Calculated properties

PbHgSc4 (P-6m2) by SevenNet-0 (machine-learned potential) (remark: without LO-TO splitting) -> highest Γ-point phonon frequency 204 cm^-1
ordered In0.5Al0.5Se (Cm) by PBE+D3(BJ) -> electron band mass 0.33 mₑ
ordered CuBr0.75Cl0.25 (Pm-3m) by GFN1-xTB (tight binding) -> electron band mass 0.25 mₑ
Ir2TiZn (Fm-3m) by PET-OMAD-S (machine-learned potential) -> formation enthalpy -0.69 eV per atom
AuScSi (P-6m2) by r²SCAN -> lattice parameter a 4.223 angstrom, unit cell dimension c 6.880 angstrom, ρ_calc 8.439 g/cc, average distance from each atom to its closest neighbor 2.612 angstrom, min. Si–1NN distance 2.501 angstrom, maximum distance from Si to its first-shell neighbors 3.176 angstrom; vs expt.: a = 4.212 Å (single crystal, single-crystal diffractometry)
FeCrB4 (P-6m2) by PW91 (remark: doubtful: it includes the strain energy of another functional's geometry) -> formation enthalpy -0.25 eV per atom
Zn5HgS3Se3 (P3m1) by MACE-MPA-0 (machine-learned potential) -> shear modulus (VRH average) 25.73 GPa, E_VRH 67.28 GPa, elastic stiffness c11 97.85 GPa, elastic stiffness c12 39.53 GPa, elastic stiffness c13 34.47 GPa, elastic stiffness c33 112.0 GPa
ordered In0.5Ga0.5Se (R3m) by r2SCAN+D4 -> electron band mass 0.11 mₑ